Simulation summary

TiWN in I4_1md / PBEsol / volume 12 Å³/atom
β-lithium antimonide / r²SCAN / volume 17 Å³/atom; vs expt.: volume 17.64 Å³/atom (diffraction)
ordered Hf0.5Zr0.5N in P-6m2 / PBEsol / lowest optical phonon at the zone centre (negative if imaginary) 156.9 cm⁻¹ / resistivity from phonons at 300 K (in the basal plane) 27.50 μΩ cm / electrons' mean free path at 300 K 9.647 nm
wurtzite aluminum nitride in P6_3mc, under 20 GPa / PBEsol / shear modulus (Hill average) 117.8 GPa / Young's modulus (Hill average) 309.4 GPa / elastic constant C11 456.2 GPa / elastic constant C12 219.7 GPa / elastic constant C13 186.5 GPa; vs expt.: AlN (P63mc) at ambient pressure: shear modulus 130 GPa (polycrystal, ultrasonic), Young's modulus 310 GPa (ceramic, 99.8% purity); AlN (wurtzite, P63mc) at ambient pressure: C11 411 GPa (single crystal, Brillouin scattering), C12 149 GPa (298 K), C13 99 GPa (298 K)